Calculated properties

Task: estimate the PBEsol result for Rb2BaMgP2O8 (space group P-3m1).
Answer: crystal density 4.487 g/cm^3, mean nearest-neighbour (NN) spacing 1.851 Å, lattice parameter a 5.509 Å, c-axis length 7.356 Å and average distance from the Rb site to the atoms in its nearest-neighbour shell 2.663 Å

Task: estimate the r2SCAN result for AlIn$_3$N$_4$ (space group No. 8) (ε$_{biax}$ = -0.75% in the (010) plane).
Answer: conduction-band effective mass 0.11 m0

Task: estimate the LDA result for Y$_3$Pd$_4$ (space group No. 148) (under 1 GPa).
Answer: volume 19 Å³ per atom

Q: What does PBEsol give for GaAl$_2$Sb$_3$ (space group No. 44) (+0.75% [010] uniaxial strain) (remark: doubtful)?
A: The static ε$_r$ is 15.

Q: What does LDA give for CuInF$_2$Cl$_2$ (space group No. 99) (remark: doubtful; without LO-TO splitting)?
A: The highest Γ-point phonon frequency is 513 cm^-1.

Task: estimate the PBEsol result for L12 TiPt$_3$ ((001)-plane biaxial strain: +2.4%, cell clamped out of plane).
Answer: density of states within about 0.2 eV of the Fermi energy 0.446 states/eV per atom, average v$_F$ 2.488 10⁵ m/s, E(ε) − E(0) 28.66 meV per atom and average in-plane normal stress (+ tensile, − compressive) 12.39 GPa

Task: estimate the PBEsol result for cubic LaCoO3 (space group Pm-3m) (at 3 GPa).
Answer: volume 11 Å³ per atom
Experimentally, LaCoO3 (Pm-3m) at ambient pressure has a volume of 11.15 Å³/atom (diffraction).

Task: estimate the LDA result for K$_2$SiF$_6$ (space group No. 225) (ε$_{biax}$ = -0.5% in the (111) plane).
Answer: static ε$_r$ 5

Q: What does r2SCAN give for Ta$_2$NbWMo$_2$ (space group No. 35) (ε$_{biax}$ = -1% in the (100) plane)?
A: The density of states within about 0.2 eV of the Fermi energy is 0.673 states/eV per atom, the E(ε) − E(0) is 4.257 meV per atom and the average in-plane normal stress (+ tensile, − compressive) is -4.000 GPa.

Task: estimate the LDA result for LaAlZrO$_5$ (space group No. 38) (under 6 GPa).
Answer: directionally averaged hole effective mass (harmonic mean) 4.408 m0

Q: What does AM05 give for Ga3AlAs4 (space group Cc) (remark: doubtful: it includes the strain energy of another functional's geometry)?
A: The total energy with respect to the Pm-ordered phase is -0.042 meV per atom.

Q: What does WC give for RuNi$_2$Si$_6$ (space group No. 164)?
A: The density of states within about 0.2 eV of the Fermi energy is 0.255 states/eV per atom.

Task: estimate the CHGNet 0.3.0 (machine-learned potential) result for α-Cr (under 6 GPa).
Answer: volume 11 Å³ per atom
Experiment gives Cr (Im-3m) at ambient pressure a volume of 11.99 Å³/atom (diffraction).

Task: estimate the PBE result for CaBaZr$_2$O$_6$ (space group No. 123).
Answer: crystal density 5.159 g/cm^3, mean nearest-neighbour (NN) spacing 2.250 Å, lattice parameter a 4.187 Å, c-axis length 8.370 Å and mean Zr-site bond distance (CN = 6) 2.093 Å

Task: estimate the optB88-vdW result for a nanosheet of PbSe (remark: doubtful).
Answer: IP 6.6 eV

Task: estimate the PBEsol result for Fe$_2$Pt$_3$Ni$_3$ (space group No. 99) (uniaxial ε_[001] = +2%, ε$_⊥$ = 0).
Answer: total magnetic moment per atom 1.2 μ_B/atom